Compound & Symmetry & System & Theory & Remark & Result & observed \\
\hline
MgGeO₃ & C2/m & - & MACE-MPA-0+D3(BJ) (machine-learned potential) & - & elastic Debye temperature θD 476.7 K & - \\
HfZr2CN2 & P3m1 & - & PBEsol & - & average DOS within approximately ±0.4 eV of the Fermi level 0.279 states/eV per atom & - \\
ZnSiPAs(112̄0) surface & R3m & 5.8 Å film & PBE+D3 & doubtful: it includes the strain energy of another functional's geometry & γ_surf 0.62 J/m² & - \\
PdIn₂ & I4/mmm & - & LDA & - & average DOS within approximately ±0.2 eV of the Fermi level 0.246 states/eV per atom; mean Fermi speed 11.21 10⁵ m/s & - \\
GeAs(100) surface & I4mm & 9.3 Å film & PBE & - & γ_surf 0.54 J/m² & - \\
BN & - & (110)-oriented film, about 8 Å thick, with Al for the outermost B & revPBE & doubtful: the gap is so narrow that the bands may be crossed or inverted & calculated electronic band gap 0.10 eV & - \\
VOF & Pmmn & - & PBE+D3(BJ) & - & maximum atom-resolved spin moment 1.839 μB & - \\
RbNaTiF6 & F-43m & (110) surface, 12.0 Å film & PBE & - & EA 3.95 eV & - \\
3C-SiC & - & - & LDA & - & enthalpy of mixing ΔH_mix with respect to pure Fd3̄m carbon and Fd3̄m silicon -256.3 meV/atom & - \\
In₂AlGaO₆ & Cm & - & MACE-MPA-0 (machine-learned potential) & - & volume 12.5 Å3/atom & - \\
BaCaZr₂O₆(100) surface & Imm2 & 8.8 Å film & AM05 & doubtful: it includes the strain energy of another functional's geometry & γ_surf 1.16 J/m² & - \\
Cu₂InGaO₄ & P3̄m1 & mercury atom occupying an indium lattice site, 1 in 4 & PBEsol & - & a 3.136 Å; c lattice constant 11.59 Å; average distance from the impurity site to the 6 nearest atoms 2.277 Å; relative change in volume per atom 1.134 % & - \\
GeSi₄C₄Sn & Cm & phosphorus atom occupying a silicon lattice site (site 1 of 4), 1 in 12 & r2SCAN & doubtful & average DOS within approximately ±0.4 eV of the Fermi level 0.128 states/eV per atom & - \\
SnGeSi₂O₈ & Imm2 & - & PBE & doubtful: the cell and its end members may not have kept one structure & mixing enthalpy with respect to I41md GeSiO₄ and I41md SnSiO₄ 20.24 meV/atom & - \\
C15 HfZn₂ & Fd3̄m & neutral zinc-on-hafnium antisite, 24-atom cell, Hf-rich & r2SCAN & doubtful: it includes the strain energy of another functional's geometry & E_form 0.85 eV & - \\
o-HfO₂(010) surface & Pca2₁ & 15.1 Å film & HSE06@PBE & - & calculated electronic band gap 5.30 eV & bulk HfO2 (monoclinic, P21/c): band gap 5.7 eV \\
TiW₄(0001) surface & R3̄m & 13.8 Å film & PBEsol & - & average DOS within approximately ±0.2 eV of the Fermi level 0.688 states/eV per atom & - \\
3R-MoS₂ & - & 2D sheet, 3 layers & PBE+D3(BJ) & - & conduction-band effective mass 0.74 m_e & - \\
ZrNiGe2 & Pmn21 & (100) surface, 5.9 Å film & vdW-DF-cx & doubtful: it includes the strain energy of another functional's geometry & γ_surf 1.57 J/m² & - \\
TaNbC₂ & Pmma & tungsten atom occupying a niobium lattice site, 1 in 8 & PBEsol & - & average DOS within approximately ±0.4 eV of the Fermi level 0.408 states/eV per atom & - \\
WMoS4 & - & sheet & PBEsol & - & a 3.144 Å; unit-cell edge length b 5.445 Å; separation of the outermost nuclei along the surface normal 3.127 Å & - \\
Y₂TaNbO₈ & C2 & neutral yttrium vacancy (site 2 of 2), 24-atom cell, from the pure elements & PBEsol & - & E_form 14.93 eV & - \\
sulvanite Cu₃NbS₄ & - & neutral niobium-on-copper antisite, 32-atom cell & PBEsol & - & mean outward NN displacement Δr around the defect 0.073 Å; maximum displacement of a host atom from its unrelaxed position 0.091 Å & - \\
HgZnSe2 & P3m1 & - & mBJ & - & calculated maximum bandgap in the neighbourhood of the Fermi energy 0.796 eV; calculated gap between the highest occupied and lowest unoccupied levels 0.796 eV & - \\
InGaAl2P4 & Pm & neutral In interstitial, 32-atom cell, from the pure elements & LAK & doubtful: it includes the strain energy of another functional's geometry & E_form 4.61 eV & - \\
TaMo₃S₄Se₄ & P3m1 & - & rev-vdW-DF2 & - & average DOS within approximately ±0.4 eV of the Fermi level 0.213 states/eV per atom & - \\
In₂AlAs₂Sb(010) surface & Imm2 & 4.3 Å film & PET-OMat-S (machine-learned potential) & - & γ_surf 0.40 J/m² & - \\
TaSbO₅ & Pm & neutral antimony-on-tantalum antisite, 28-atom cell, from the pure elements & PBEsol & doubtful & E_form 5.84 eV & - \\
L12 Fe₃Pt(111) surface & - & 8.6 Å film & PET-OMat-S (machine-learned potential) & - & γ_surf 1.96 J/m² & - \\
1T-PtTe₂(101̄0) surface & - & 3.5 Å film & PBE & - & average nearest-neighbor distance 2.645 Å; film thickness t from the outermost nuclear positions 1.627 Å; minimum nearest-neighbour distance 2.645 Å & - \\
3R-MoTe₂ & - & 2D sheet, 3 layers & PBE0@PBE & - & calculated direct gap Eg,dir 2.029 eV & bulk MoTe2 (P63/mmc): smallest direct gap 1.06 eV (spectroscopic ellipsometry) \\
CoAl(101̄0) surface & P6₃/mmc & 4.6 Å film & PBEsol & doubtful: the cells may differ in a second way, such as a distortion that only some of them made, so their differences needn't come from the stated change & γ_surf 1.49 J/m² & - \\